1. Hf2Ti2SnS10 (space group C2/m): PET-MAD-S 1.6+D3(BJ) (machine-learned potential) (remark: without LO-TO splitting) highest-frequency Γ mode without LO–TO splitting 365 cm⁻¹
2. Sc5Bi4Se (space group I4/m): PET-OMAD-S (machine-learned potential) (remark: without LO-TO splitting) highest-frequency Γ mode without LO–TO splitting 212 cm⁻¹
3. TaWV2C4 (space group C2/m): PET-OMat-S (machine-learned potential) (remark: without LO-TO splitting) highest-frequency Γ mode without LO–TO splitting 694 cm⁻¹
4. Hf3Mn3Ru4Ir2 (space group P4/mmm): GGA-PBEsol (remark: without LO-TO splitting) highest-frequency Γ mode without LO–TO splitting 237 cm⁻¹
5. BaZn2Si (space group P63/mmc): PET-MAD-S 1.6 (machine-learned potential) (remark: without LO-TO splitting) highest-frequency Γ mode without LO–TO splitting 246 cm⁻¹
6. Pt3FePdNi3 (space group P4mm): MACE-MPA-0 (machine-learned potential) (remark: without LO-TO splitting) highest-frequency Γ mode without LO–TO splitting 241 cm⁻¹
7. CdZn4S3Se2 (space group I-4m2): PET-MAD-S 1.6 (machine-learned potential) (remark: without LO-TO splitting) highest-frequency Γ mode without LO–TO splitting 310 cm⁻¹
8. C6H5ClN2 (space group P-1), external pressure of 6 GPa: r2SCAN+D3(BJ) (remark: without LO-TO splitting) highest-frequency Γ mode without LO–TO splitting 3345 cm⁻¹
9. Sr2LuInTe4 (space group P2/m): GGA-PBEsol (remark: without LO-TO splitting) highest-frequency Γ mode without LO–TO splitting 148 cm⁻¹
10. RhCuAl2 (space group P4/mmm): r²SCAN (remark: without LO-TO splitting) highest-frequency Γ mode without LO–TO splitting 375 cm⁻¹
11. rocksalt LiBr (space group Fm-3m): DFT-LDA (remark: without LO-TO splitting) highest-frequency Γ mode without LO–TO splitting 198 cm⁻¹; vs experimental value: LiBr (Fm-3m): highest zone-centre phonon 171 cm⁻¹ (film, 295 K, far-infrared transmission minimum)
12. Hf4Zn2Ga5 (space group P2/m): SevenNet-l3i5 (machine-learned potential) (remark: without LO-TO splitting) highest-frequency Γ mode without LO–TO splitting 244 cm⁻¹
13. Fe3Rh5 (space group P4/mmm): PET-OMat-S (machine-learned potential) (remark: without LO-TO splitting) highest-frequency Γ mode without LO–TO splitting 272 cm⁻¹
14. Cs3RbOI2 (space group Immm): MACE-MPA-0 (machine-learned potential) (remark: without LO-TO splitting) highest-frequency Γ mode without LO–TO splitting 211 cm⁻¹
15. C4H8I4Sn (space group P-421c): rVV10 (remark: without LO-TO splitting) highest-frequency Γ mode without LO–TO splitting 3082 cm⁻¹
16. tetragonal LaOF (space group P4/nmm): r²SCAN (remark: without LO-TO splitting) highest-frequency Γ mode without LO–TO splitting 490 cm⁻¹
17. RbKHgTe (space group F-43m): HSE (remark: without LO-TO splitting) highest-frequency Γ mode without LO–TO splitting 94 cm⁻¹
18. Ta4SnC2Te (space group P-6m2): PET-MAD-S 1.6 (machine-learned potential) (remark: without LO-TO splitting) highest-frequency Γ mode without LO–TO splitting 604 cm⁻¹
19. ScCsSe2 (space group R-3m): r²SCAN (remark: without LO-TO splitting) highest-frequency Γ mode without LO–TO splitting 269 cm⁻¹
20. C4Br4S3 (space group P-1): PET-MAD-S 1.6+D3(BJ) (machine-learned potential) (remark: without LO-TO splitting) highest-frequency Γ mode without LO–TO splitting 1354 cm⁻¹
21. In3Ga4AlAs8 (space group Pm): PET-OMAD-S (machine-learned potential) (remark: without LO-TO splitting) highest-frequency Γ mode without LO–TO splitting 354 cm⁻¹
22. HfTiV2Si4 (space group Pmmm): MACE-MPA-0 (machine-learned potential) (remark: without LO-TO splitting) highest-frequency Γ mode without LO–TO splitting 372 cm⁻¹
23. MgVSbO6 (space group Cm): PET-OMat-S (machine-learned potential) (remark: without LO-TO splitting) highest-frequency Γ mode without LO–TO splitting 907 cm⁻¹
24. Mg2Cd3ZnO6 (space group P2/m): GGA-PBEsol (remark: without LO-TO splitting) highest-frequency Γ mode without LO–TO splitting 526 cm⁻¹
25. C5H9NO3S (space group P1), at 4.5 GPa: r2SCAN+D3(BJ) (remark: without LO-TO splitting) highest-frequency Γ mode without LO–TO splitting 3442 cm⁻¹; vs experimental value: C5H9NO3S (P1) at ambient pressure: highest zone-centre phonon 3390 cm⁻¹ (FTIR)
26. YZnSb (space group P63/mmc): GGA-PBEsol (remark: without LO-TO splitting) highest-frequency Γ mode without LO–TO splitting 186 cm⁻¹
27. Zr3HfO8 (space group Pmm2), under +1.5% shear between [100] and [010]: GGA-PBEsol (remark: without LO-TO splitting) highest-frequency Γ mode without LO–TO splitting 685 cm⁻¹
28. NbPt5Cu2 (space group I4/mmm): PET-OMAD-S (machine-learned potential) (remark: without LO-TO splitting) highest-frequency Γ mode without LO–TO splitting 215 cm⁻¹
29. Tl2Cu3Se4 (space group Fmmm): MACE-MPA-0 (machine-learned potential) (remark: doubtful: it relaxed to a cell whose proportions differ from the given one's by over 8%; without LO-TO splitting) highest-frequency Γ mode without LO–TO splitting 229 cm⁻¹
30. antiperovskite Cu4N: MACE-MPA-0 (machine-learned potential) (remark: without LO-TO splitting) highest-frequency Γ mode without LO–TO splitting 557 cm⁻¹
31. cubic TiH2, uniaxially strained by +2% along [110], zero transverse strain: DFT-LDA (remark: doubtful: the cells may differ in a second way, such as a distortion that only some of them made, so their differences needn't come from the stated change; without LO-TO splitting) highest-frequency Γ mode without LO–TO splitting 1338 cm⁻¹
32. Ti3VNi4 (space group P4/mmm): MACE-MPA-0 (machine-learned potential) (remark: without LO-TO splitting) highest-frequency Γ mode without LO–TO splitting 272 cm⁻¹